First-principles data

Be4B (tetraberyllium boride) in P4/nmm; vdW-DF3-opt2; formation energy per atom: 0.0 eV/atom [measured: formation enthalpy -0.163 eV/atom (298 K)]
Li2WO3(TeO3) in P21/c; HSEsol; formation energy per atom: -1.9 eV/atom
α-pentatantalum trisilicide in I4/mcm; HSEsol; formation energy per atom: -0.8 eV/atom [measured: formation enthalpy -76 kcal/mol (298 K)]
TaFe2 in P63/mmc; BLYP; formation energy per atom: -0.2 eV/atom [measured: formation enthalpy -57.8 kJ/mol]
ThOS in P4/nmm; r2SCANh; formation energy per atom: -3.4 eV/atom
C14 Laves phase NbFe2 in P63/mmc; vdW-DF2; formation energy per atom: -0.1 eV/atom [measured: formation enthalpy -61.505 kJ/mol (298 K)]
rock-salt ZrN in Fm-3m; HSE06 hybrid DFT; formation energy per atom: -1.9 eV/atom [measured: formation enthalpy -87 kcal/mol (298 K)]
KYbSiS4 in P21; r2SCAN meta-GGA; formation energy per atom: -1.5 eV/atom
rock-salt yttrium antimonide in Fm-3m; BEEF-vdW; formation energy per atom: -1.1 eV/atom [measured: formation enthalpy -53 kcal/mol, or -1.15 eV/atom (NaCl type)]
triphylite (LFP); r2SCAN meta-GGA; formation energy per atom: -2.2 eV/atom [measured: formation enthalpy -1616 kJ/mol (high-temperature drop calorimetry)]
YNiC2 in Amm2; BEEF-vdW; formation energy per atom: -0.3 eV/atom
RbCuZrS3 in Cmcm; r2SCAN meta-GGA; formation energy per atom: -1.5 eV/atom